DFT results

Crystal	Space group	Theory	Result	lab value
orthorhombic perovskite SrNbO3	-	r2SCAN+rVV10	volume 13.0 Å³/atom	volume 13.07 Å³/atom (diffraction)
AuW23N48	P1	HSE06	calculated least direct gap 0.35 eV	-